DFT results

formula & symmetry & case & theory & remark & result & experiment \\
\hline
Ta3W2Mo3 & R-3m, No. 166 & substitutional niobium on the tantalum site, 1 in every 12 substituted & PBEsol & - & substitution energy 0.13 eV & - \\
Sc4NS & C2/m & P substituting for S, 1 in 6 & LDA & - & D(E) averaged from about 0.4 eV below to about 0.4 eV above EF 0.695 states/eV per atom & - \\
Hf2SSe3 & P2_1/m, No. 11 & sheet, layer number N = 1 & HSE06+D3(BJ) & - & calculated E_gap 1.46 eV & bulk Hf2SSe3 (alloy, P-3m1): band gap = 1.35 eV (300 K, optical absorption edge) \\
AgCrO3F & C2/m, No. 12 & substitutional nitrogen on the oxygen site (1-fold site), doped with 16.7% nitrogen & PBEsol & doubtful: differences from other cells or methods may come from unequal k-meshes, smearings or other settings & highest spin moment of any atom 0.166 μ_B & - \\
Sc4IrZn3 & P4/mmm, No. 123 & - & PBEsol & - & D(E) averaged from about 0.4 eV below to about 0.4 eV above EF 0.641 states/eV per atom & - \\
TiPtAl & P63/mmc & - & r²SCAN & doubtful: the k-mesh, or the interpolation on it, may be too coarse & length of lattice vector a 4.420 Å; lattice constant c 5.396 Å & a = 4.393, c = 5.484 Å (single crystal, single-crystal X-ray diffraction) \\
Y2CI2 & R-3m, No. 166 & substitutional nitrogen on the carbon site, 1 in every 7 substituted & LDA & doubtful: it includes the strain energy of another functional's geometry & substitution energy -3.27 eV & - \\
(010) FeAsSe surface & P2_1/c, No. 14 & slab thickness = 5.8 Å & r²SCAN & - & mean nearest-neighbour distance 2.289 Å; extent of the slab's atomic coordinates along the surface normal 4.564 Å; shortest interatomic distance 2.264 Å & - \\
TiCo8 & I4/mmm & neutral Co vacancy (next to 10 Co and 2 Ti), 27-atom cell, Ti-rich & MACE-MPA-0 (machine-learned potential) & - & ΔEf 1.52 eV & - \\
SrPb2O2Cl2 & C2/m, No. 12 & sheet, 2 ML & HISS & - & calculated E_gap 4.09 eV & - \\
GaAl3As2P2 & Pm, No. 6 & neutral gallium vacancy defect, 32-site supercell, all Δμ = 0 relative to the elemental phases & PBEsol & doubtful & ΔEf 4.41 eV & - \\
La2YLu3O9 & P3m1, No. 156 & substitutional sulfur on the oxygen site (site 7 of 9), doped with 2.78% sulfur & HSE06 & - & length of lattice vector a 3.769 Å; lattice constant c 17.64 Å; average nearest-neighbor distance at the 4-coordinate dopant site 2.529 Å; relative change in volume per atom 2.672 % & - \\
Sc3NbPd12 & P4/mmm, No. 123 & neutral antisite palladium on the scandium sublattice (site 1 of 2), 32-site supercell, all Δμ = 0 relative to the elemental phases & PBEsol & - & ΔEf 3.66 eV & - \\
Fr5HF4 & I4/m & - & HSE06 & - & length of lattice vector a 9.906 Å; lattice constant c 6.268 Å & - \\
Hf2RuAl3 & P63/mmc & (10-10) surface, 13.6 Å film & r²SCAN & - & mean nearest-neighbour distance 2.715 Å; extent of the slab's atomic coordinates along the surface normal 12.31 Å; shortest interatomic distance 2.550 Å & - \\
Ta3NbMoS10 & Cm, No. 8 & substitutional phosphorus on the sulfur site (site 7 of 10), 1 in every 30 substituted & rVV10 & - & substitution energy 2.06 eV & - \\
YAlGeO5 & Pbam, No. 55 & substitutional zinc on the aluminum site, 1 in every 4 substituted & r2SCAN-L & - & total magnetic moment per cell 1 μ_B; highest spin moment of any atom 0.266 μ_B & - \\
Ta3W4 & I4/mmm, No. 139 & - & r²SCAN & - & D(E) averaged from about 0.2 eV below to about 0.2 eV above EF 0.517 states/eV per atom & - \\
2H-MoSSe & P6_3mc, No. 186 & sheet, layer number N = 1 & LDA & - & cleavage energy Ecl 0.33 J/m^2 & - \\
spinel manganese dioxide & - & - & LDA & not the ground state & highest spin moment of any atom 2.979 μ_B & MnO2 (P42/mnm): ordered moment = 2.34 μB (for Mn) \\
LuWO4 & P2/c & - & PBEsol & - & cell volume per atom 11.7 Å3/atom & - \\
(11-20) TaNb2C2 surface & R-3m, No. 166 & slab thickness = 9.4 Å & HSEsol+SOC & - & D(E) averaged from about 0.2 eV below to about 0.2 eV above EF 0.464 states/eV per atom & - \\
strontium orthosilicate (Sr2SiO4) & Fddd, No. 70 & substitutional tin on the silicon site, 1 in every 6 substituted & TPSSh & - & calculated widest gap in the density of states around EF 4.532 eV; calculated gap between the highest occupied and lowest unoccupied levels 4.532 eV & - \\
BaAgSb & P-6m2, No. 187 & substitutional bismuth on the antimony site (site 2 of 2), 1 in every 12 substituted & r²SCAN & - & length of lattice vector a 4.857 Å; lattice constant c 14.11 Å; average nearest-neighbor distance at the 3-coordinate dopant site 2.872 Å; relative change in volume per atom 0.419 % & - \\